Computed values

Calculations on Hf2ZrVO8 (hafnium zirconium vanadium oxide) (space group Cmmm) with PBEsol+U yield a largest atomic spin magnetic moment of 0.981 μB.

With PBE+U, we obtain for NaFe2F7 (space group Cmmm) a largest atomic spin magnetic moment of 4.410 μB.

Calculations on CoWP (cobalt tungsten phosphide) (space group Pnma) (under an applied pressure of 6 GPa) with DFT-LDA yield a density of states within about 0.4 eV of the Fermi energy of 0.596 states/eV per atom.

Calculations on an atomically thin sheet of ZrSn2S6 (zirconium tin sulfide) (both in-plane lattice constants changed by +1%) with HSE06@PBE yield a valence band maximum below the vacuum level of 7.31 eV.

Calculations on GaAl3N4 (gallium aluminum nitride) (space group Pm) (biaxial ε_∥ = +1.5%, (001) plane) with HSE06@PBE yield a calculated minimum direct band gap of 4.681 eV. In the lab, GaAl3N4 (alloy, P63mc) shows a band gap of 5.2 eV (film, doped, 295 K, photoluminescence).

Calculations on Hf5CN4 (space group R-3m) with GGA-PBE yield a density of states within about 0.2 eV of the Fermi energy of 0.307 states/eV per atom.

Calculations on K2TaSbO6 (space group P4/mmm) with PET-OMat-S (machine-learned potential) (remark: without LO-TO splitting) yield a highest phonon wavenumber at q = 0 (without LO–TO splitting) of 767 1/cm.

With GGA-PBEsol, we obtain for Cu2ScAlO4 (copper scandium aluminum oxide) (space group C2/m) (uniaxial [010] strain of +1%, laterally clamped) (remark: doubtful) an orientationally averaged effective hole mass (harmonic average) of 5.128 m₀.

Calculations on 8H-ZnS (+1.5% uniaxial deformation along [0001]) with Stillinger-Weber (force field) yield a strain energy E_s of 0.899 meV atom⁻¹ and an applied uniaxial stress (σ > 0 for tension) of 0.950 GPa.

With HSE03, we obtain for BaAuTeF (space group P4/nmm) a calculated band gap of 1.24 eV.

Calculations on TaCr5N6 (tantalum chromium nitride) (space group Cm) with GGA-PBE yield a formation energy per atom of -0.55 eV per atom.

With GGA-PBEsol, we obtain for Cu2O (copper oxide) (space group Pn-3m) (+1% uniaxial deformation along [110]) an electron effective mass of 0.94 m₀. Experiment gives unstrained Cu2O (cuprite, Pn-3m) an electron mass of 0.99 m_e.

With PET-OMAD-S (machine-learned potential), we obtain for PtCu3Sn4 (space group P2/m) a Voigt–Reuss–Hill shear modulus of 35.90 GPa, a Young's modulus (Voigt–Reuss–Hill average) of 95.68 GPa, a ν_H of 0.333, a polycrystalline longitudinal sound velocity of 3.879 km/s, a transverse elastic wave velocity in the polycrystal of 1.942 km/s and an elastic Debye temperature θ_D of 244.1 K.

With HSE06@PBE, we obtain for K4SnS4 (space group P-43m) a calculated band gap of 2.98 eV.

Calculations on BiSbS3 (space group Immm) with DFT-LDA (remark: doubtful) yield a density of states within about 0.2 eV of the Fermi energy of 0.390 states/eV per atom.

Calculations on GaAlPSb (space group I212121) with SevenNet-0+D3(BJ) (machine-learned potential) yield a mean atomic volume of 24.0 Å³ per atom.

Calculations on TlPbI3 (thallium lead iodide) (space group Pm-3m) (under an applied pressure of 2 GPa) with GGA-PBE yield a cell length a of 6.126 Å, a density ρ of 5.724 g/cm3, an average nearest-neighbor distance of 3.317 Å, a shortest I–X distance (X in the first shell) of 3.063 Å, a longest I–neighbour distance in the first coordination sphere of 3.063 Å and a dilatation ΔV/V of -9.686 %. When TlPbI3 (Cmcm) at ambient pressure is measured, the density is 6.6 g/cm³ (measured density).

Calculations on chalcopyrite MgSiP2 (space group I-42d) (-1.5% biaxial strain in the (001) plane) with PET-OMAD-S (machine-learned potential) yield a strain energy E_s of 1.921 meV atom⁻¹ and an average of the two in-plane principal stresses (tension taken as positive) of -1.008 GPa.

Calculations on 4H-Ag (space group P63/mmc) (P63/mmc symmetry prior to optimization) with TPSS (remark: doubtful) yield a Fermi velocity averaged over the Fermi surface of 13.72 10⁵ m/s.

With PBE+D3(BJ), we obtain for V2WMoS8 (vanadium tungsten molybdenum sulfide) (space group P-6m2) a net magnetic moment μ of 0.12 μB/atom.

Calculations on LaRu2Si2 (space group I4/mmm) with DFT-LDA yield a mean atomic volume of 17.1 Å³ per atom.

With GGA-PBEsol, we obtain for MgZnO2 (space group Pmn21) (+0.5% biaxial strain in the (001) plane) a strain energy E_s of 0.214 meV atom⁻¹ and an average of the two in-plane principal stresses (tension taken as positive) of 0.620 GPa.

With HSE06@PBE, we obtain for RbAlSiO4 (space group P63) a calculated band gap of 6.40 eV.

With HSE, we obtain for HfTiO4 (hafnium titanium oxide) (space group I-4m2) (+2% uniaxial deformation along [001]) a calculated minimum direct band gap of 4.031 eV.